[PBEsol+U] BaPuO3 [Pm-3m]: largest spin moment on one atom = 4.202 μB
[LDA] C10H2CuF12O4 [P-1], at 2 GPa: largest spin moment on one atom = 0.534 μB
[BEEF-vdW] Mg2Al2MnS6 [C2/m]: largest spin moment on one atom = 4.339 μB
[PBEsol+SOC] MgV₂P₂O₁₀ [C2/m, No. 12]: largest spin moment on one atom = 0.982 μB, largest orbital moment on one atom, in size = 0.018 μB
[HSE06+D3(BJ)] VTi₂Pt₂S₁₀ [P-3m1, No. 164]: largest spin moment on one atom = 1.260 μB
[r2SCAN] TiBi2FeO6 [R-3], -1.5% biaxial strain in the (0001) plane: largest spin moment on one atom = 3.648 μB, energy relative to the unstrained cell = 5.934 meV/atom, mean in-plane stress, positive in tension = -4.832 GPa
[mBJ] MgMnO₂ [P2₁/m, No. 11], +2.25% shear strain between [100] and [010]: largest spin moment on one atom = 4.466 μB
[LDA+U] TlCrF6 [R-3], +1.5% biaxial strain in the (0001) plane: largest spin moment on one atom = 2.783 μB
[rev-vdW-DF2] ZrVSnS6 [P3m1]: largest spin moment on one atom = 1.141 μB
[r2SCAN] SrV₂MoO₈ [C2/m, No. 12], -1.5% biaxial strain in the (010) plane: largest spin moment on one atom = 1.377 μB, energy relative to the unstrained cell = 2.370 meV/atom, mean in-plane stress, positive in tension = -1.561 GPa
[WC] Co₂Pt [Cmcm, No. 63], spins parallel: largest spin moment on one atom = 1.741 μB
[HSE06] LaBiFe₂O₆ [Pmn2₁, No. 31]: largest spin moment on one atom = 4.243 μB
[PBEsol] Sr₂LaRuO₆ [P-1, No. 2] (remark: doubtful: differences from other cells or methods may come from unequal k-meshes, smearings or other settings): largest spin moment on one atom = 1.511 μB
[r2SCAN] Ba3CoNb2O9 [P-3m1], +2.25% shear strain between [0001] and [11-20]: largest spin moment on one atom = 2.698 μB [experiment: unstrained Ba3CoNb2O9 (P-3m1): ordered moment 0.97 μB (for Co, 0.24 K, neutron powder diffraction)]
[r2SCAN] Ca₂RhZnO₆ [C2/m, No. 12], at 10 GPa (remark: doubtful: two programs disagree under PBEsol): largest spin moment on one atom = 1.471 μB
[BLYP] BaMoV₂O₈ [P-3m1, No. 164]: largest spin moment on one atom = 0.743 μB